orthorhombic ordered Cd0.25Zn0.75Te (space group Amm2)
functional: PET-MAD-S 1.6 (machine-learned potential)
cell volume per atom: 30.1 Å³ per atom

rhombohedral Hf2Cu3Ga intermetallic (space group R-3m)
functional: PBEsol+SOC
remark: doubtful: a missing or small moment may come from starting with too little spin, or none
net magnetization: 0.00 μB per atom

rhombohedral PtS2 (platinum sulfide) (space group R-3m)
functional: MACE-MPA-0+D3(BJ) (machine-learned potential)
cell volume per atom: 18.4 Å³ per atom
observed: PtS2 (P-3m1): volume = 18.26 Å³/atom (diffraction)

NbTi3Si4 (space group Pm)
functional: PBEsol
B_0: 167 GPa

monoclinic Mg2CdI6 (magnesium cadmium iodide) (space group C2/m)
functional: LDA
conduction-band effective mass: 0.57 mₑ

orthorhombic Al2 As3 Ga2 Sb1 (space group Cmm2), +2% uniaxial strain along [010]
functional: HSE06
cell volume per atom: 24.7 Å³ per atom

rhombohedral Sc2YAl2N5 (scandium yttrium aluminum nitride) (space group R-3m)
functional: HSE06
calculated smallest direct gap: 2.546 eV
orientationally averaged effective hole mass (harmonic average): 0.440 mₑ

CaF2-type CoSi2, +3% biaxial strain in the (110) plane
functional: PBEsol
calculated bandgap energy: 0.00 eV

monoclinic As1 Ga2 In1 Sb2 (space group Cm)
functional: LDA
cell volume per atom: 27.7 Å³ per atom

antiperovskite Co4N
functional: r2SCAN
lowest optical phonon frequency at Γ (imaginary shown as negative): 139.5 cm^-1

Hg3S2Se (space group Imm2)
functional: PBEsol
remark: doubtful: two programs disagree under PBEsol
directionally averaged lattice thermal conductivity κ_L at 300 K: 1.039 W m-1 K-1
lattice thermal conductivity (κ_xx + κ_yy + κ_zz)/3 at 300 K with one isotope per element: 1.042 W m-1 K-1

Y4Ir2AgAuC2 (space group I4/mmm)
functional: HSE06
calculated bandgap energy: 0.00 eV

orthorhombic Nb2AuB2 (niobium gold boride) (space group Cmmm)
functional: PBEsol
B_0: 233 GPa

K2LaYO4 (space group P2/m)
functional: HSE06
cell volume per atom: 17.3 Å³ per atom

monoclinic VPb2Br6 (vanadium lead bromide) (space group C2/m), on the lattice of VPb2I6
functional: r2SCAN+rVV10
remark: without LO-TO splitting
highest phonon wavenumber at q = 0 (without LO–TO splitting): 233 cm^-1

SnB2O3Br2 (space group P31m)
functional: r2SCAN
calculated smallest direct gap: 1.049 eV

Zr3As4 (space group I-43d)
functional: PBEsol
lowest optical phonon frequency at Γ (imaginary shown as negative): 102.7 cm^-1

AuCu (space group Pm-3m)
functional: HSE06
cell volume per atom: 14.8 Å³ per atom
observed: AuCu (P4/mmm): volume = 14.39 Å³/atom (diffraction)

GaAlN2 (space group P3m1), at 9 GPa
functional: HSE06@PBE
calculated bandgap energy: 4.59 eV

cubic Mo6SnPt intermetallic (space group Pm-3)
functional: PET-OMAD-S (machine-learned potential)
E_f: -0.07 eV atom⁻¹

tetragonal YSc2InN4 (yttrium scandium indium nitride) (space group P4/mmm)
functional: SOGGA
cell volume per atom: 12.3 Å³ per atom

tetragonal Zr3AgZn2 intermetallic (space group P4/mmm)
functional: LDA (VWN)
density of states N(E) averaged over approximately E_F ± 0.2 eV: 0.785 states/eV per atom

monoclinic P1 S3 Sb2 Sc6 (space group C2/m)
functional: PBEsol
elastic-constant Debye temperature T_D: 422.9 K

B19 TiAu (space group Pmma), -3% biaxial strain in the (100) plane, other dimensions held
functional: HSE06
net magnetization: 0.64 μB per atom

Ti3Al2 (space group R-3m)
functional: PBEsol+DMFT
largest long-lived d-shell local moment in the paramagnetic state: 0.346 μB
maximum instantaneous local moment of a d shell: 1.684 μB
QP mass enhancement: 1.307

orthorhombic Ba3 O1 Si1 (space group Imma)
functional: N12-SX
calculated smallest direct gap: 0.284 eV

rhombohedral NiZrF6 (nickel zirconium fluoride) (space group R-3m), on the lattice of PdZrF6
functional: EV93
net magnetization: 0.25 μB per atom

cubic ZrCoNi4 intermetallic (space group F-43m), at 2.5 GPa
functional: HSE06
remark: without LO-TO splitting
highest phonon wavenumber at q = 0 (without LO–TO splitting): 390 cm^-1

rhombohedral Cd2 S2 Se3 Zn3 (space group R3m)
functional: PBEsol
remark: doubtful
static dielectric constant: 10.5

In2Al2NP3 (space group Pmm2), +3% uniaxial strain along [010]
functional: r2SCAN
cell volume per atom: 20.2 Å³ per atom

cubic ordered Sr0.25Ca0.75Cl2 (space group Pm-3m)
functional: rVV10
cell volume per atom: 25.8 Å³ per atom

tetragonal BaAuP (barium gold phosphide) (space group I4_1md)
functional: PBEsol
E_f: -0.90 eV atom⁻¹